Computed values

crystal, symmetry, case, experimental value, method, remark, result
VO2(B), C2/m, +6.75% shear strain between [010] and [100], -, DFT (LDA), -, density of states within about 0.4 eV of the Fermi level 0.464 states/eV per atom; spin polarisation near the Fermi level 77.60 %; largest spin moment on one atom 1.131 μB
Cr7MoN8, Cm, -, -, DFT-PBE, doubtful, density of states within about 0.4 eV of the Fermi level 0.625 states/eV per atom
K₂ZrO₃, "Pnma, #62", -, -, DFT-r2SCAN, -, hole mass (harmonic mean over directions) 2.415 m_e
zinc-blende Sn₀.₅Ge₀.₅, -, external pressure of 6 GPa, -, GFN1-xTB (tight binding), -, volume 26.2 Å³ per atom
Nb₄C₃Si MAX phase, -, uniaxially strained by -1% along [0001], -, DFT-r2SCAN, -, lattice constant a 3.202 Å; lattice constant c 22.55 Å; density 7.227 g/cm³; mean distance to the nearest neighbour 2.269 Å; shortest distance from C to its first shell of neighbours 2.191 Å; longest distance from C to its first shell of neighbours 2.264 Å
LuCrO3, Pnma, at 9 GPa, "LuCrO3 (Pnma): ordered moment 2.76 μB (for Cr, at 1.5 K, by neutron diffraction, on a powder)", DFT-PBEsol, not the ground state, largest spin moment on one atom 2.268 μB
ordered Zr₀.₅Ti₀.₅O₂, "I4̄m2, #119", ε_biax = +4.5% in the (001) plane, "unstrained Zr0.5Ti0.5O2 (orthorhombic, Pbcn): density 5.06 g/cm³", DFT-PBE, -, lattice constant a 4.096 Å; lattice constant c 9.753 Å; density 4.123 g/cm³; mean distance to the nearest neighbour 2.017 Å; shortest distance from Ti to its first shell of neighbours 1.951 Å; longest distance from Ti to its first shell of neighbours 2.071 Å
Ba2PbHfO6, P4/mmm, -, -, SevenNet-0+D3(BJ) (machine-learned potential), -, bulk modulus 131 GPa